Task: estimate the r2SCAN+rVV10 result for YPdSn (space group F-43m).
Answer: formation enthalpy -0.94 eV/atom

Task: estimate the rSCAN result for CuFeF4 (space group Cmmm).
Answer: total magnetic moment per atom 0.83 μB per atom

As measured, unstrained HfSiO4 (amorphous) has a band gap of 6.0 eV.
Q: What does LDA give for hafnium orthosilicate (space group Fmmm) ((100)-plane biaxial strain: -1.2%)?
A: The calculated bandgap is 4.67 eV.

Task: estimate the mBJ result for ScInGa2O6 (space group R3).
Answer: calculated minimum direct band gap 4.893 eV

In experiments on ZnS (P63mc), the volume is 19.81 Å³/atom (4-layer polytype, diffraction).
Task: estimate the r²SCAN result for 4H-ZnS (space group P63mc).
Answer: average volume per atom 19.6 Å3/atom

Q: What does mBJ give for RbCd2AsSe (space group I-4m2)?
A: The hole conductivity effective mass (directional harmonic mean) is 0.174 m_0.

Task: estimate the GGA-PBE result for CaHoCo2Si4 (space group Immm).
Answer: formation enthalpy -0.56 eV/atom

Task: estimate the GGA-PBEsol result for SnGeSi4 (space group Imm2) ((001)-plane biaxial strain: +1.5%).
Answer: longest center-to-vertex distance in the Ge coordination polyhedron 2.436 Å and strain perpendicular to the (001) plane -1.264 %